| Compound | Symmetry | Case | observed | Method | Remark | Result |
|---|---|---|---|---|---|---|
| Sc11TiCo7B16 | P6/mmm | - | - | r2SCAN meta-GGA | - | density 4.67 g/cm³; energy above competing phases 90 meV/atom; cohesive energy 5.81 eV/atom; states at Fermi level 0.36 per eV per atom |
| CsRb5Te3 | Pnma | - | - | HSEsol | - | calculated band gap 2.41 eV |
| Ti7Ge | C2/m | - | - | r2SCAN meta-GGA | - | formation energy -0.18 eV/atom |
| AlSiNSeF2 | P21/c | - | - | r²SCAN+rVV10 | - | magnetic moment 0.00 μB/atom |
| LiCuTe | P4/nmm | - | - | an optimally tuned hybrid (PBE-based, with a spin-orbit correction) | - | calculated excess of the least direct gap over the band gap, by the optimally tuned hybrid 0.29 eV |
| R-phase BiFeO3 | - | - | bulk modulus 100 GPa (powder, synchrotron XRD in a diamond anvil cell at room temperature) | r²SCAN+U+rVV10 | - | bulk modulus 124 GPa |
| GaV2O4 | C2/c | - | - | r²SCAN+U | - | shear modulus 78 GPa; Young's modulus 205 GPa |
| Ti2SnO4 | P-4 | - | - | r²SCAN+U+rVV10 | - | volume 14.0 Å³/atom |
| SrGe2Si2O7 | R-3 | - | - | AFQMC on cohesion (with the RPA's size correction) | - | cohesive energy by AFQMC 5.79 eV per atom; share of the cohesive energy that comes from correlation 33 % |
| CrAsO4 | I41md | - | - | r²SCAN+U | - | calculated least direct gap 1.18 eV |
| TiMn2Rh | I4/mmm | - | - | r2SCAN meta-GGA | - | formation energy -0.36 eV/atom |
| PdGaF7 | C2221 | - | - | r²SCAN+rVV10 | - | formation energy -2.03 eV/atom |
| Cr2GeN | Cmcm | - | - | r2SCAN meta-GGA | - | shear modulus 83 GPa; Young's modulus 211 GPa |
| VCr2AlC2 | P63/mmc | - | - | r2SCAN meta-GGA | - | largest atomic moment 1.68 μB; magnetisation 0.62 T; size of the spin polarisation at Fermi level 43 %; lead of parallel spins over the best other order 7 meV per magnetic atom |
| MnFeAl | P63/mmc | - | - | r2SCAN meta-GGA | - | volume 13.3 Å³/atom |
| V2Fe4BeSi | R-3m | (01-15) slab, no spin | - | r2SCAN meta-GGA | - | work function 4.61 eV |
| Ni2Pd7Te | C2/m | - | - | r2SCAN meta-GGA | - | formation energy -0.06 eV/atom |
| YSi5 | R-3m | - | - | r2SCAN meta-GGA | - | volume 20.4 Å³/atom |
| rutile MgF2 | P42/mnm | - | bulk modulus 101.9 GPa (298 K, ultrasonic pulse superposition) | r²SCAN+rVV10 | - | bulk modulus 108 GPa |
| CrMoF7 | C2/c | - | - | r²SCAN+U+rVV10 | - | density 3.62 g/cm³; energy above competing phases 53 meV/atom |
| MnIr2O5 | Cc | - | - | r²SCAN+U | - | volume 10.6 Å³/atom |
| Sr3ZrO5 | P1 | - | - | r2SCAN meta-GGA | - | volume 16.1 Å³/atom |
| Cu2ZnGeTe3S | Cm | - | - | r²SCAN+rVV10 | - | density 5.78 g/cm³; energy above competing phases 61 meV/atom; cohesive energy 3.34 eV/atom; states at Fermi level 0.01 per eV per atom |
| CaTa2Ni4 | P4/mmm | - | - | r2SCAN meta-GGA | the magnetic order is undecided | largest atomic moment 0.17 μB; size of the spin polarisation at Fermi level 2 % |
| Li6Ni2CuN3 | R-3 | - | - | r2SCAN meta-GGA | - | formation energy -0.39 eV/atom |
| Fe2AlB2 | Cmmm | (111) slab | - | DFT (PBEsol) | - | surface energy 2.10 J/m2 |
| MgFeHfVO6 | R3 | - | - | r²SCAN+U | - | bulk modulus 194 GPa |
| NiCr2S4 | C2/m | (30-1) slab | - | r2SCAN meta-GGA | - | surface energy 0.73 J/m2 |
| HfMnZn2 | R-3m | - | - | r2SCAN meta-GGA | - | formation energy -0.23 eV/atom |
| Zr3Ge | P42/n | - | - | r2SCAN meta-GGA | - | bulk modulus 116 GPa |
| Au2(O2)F6 | C2 | - | - | r²SCAN+rVV10 | the magnetic order is undecided | largest atomic moment 0.58 μB; magnetisation 0.00 T; lead of parallel spins over the best other order -4 meV per magnetic atom |
| SrSn2Se5 | P21/m | - | - | r2SCAN meta-GGA | - | formation energy -0.84 eV/atom |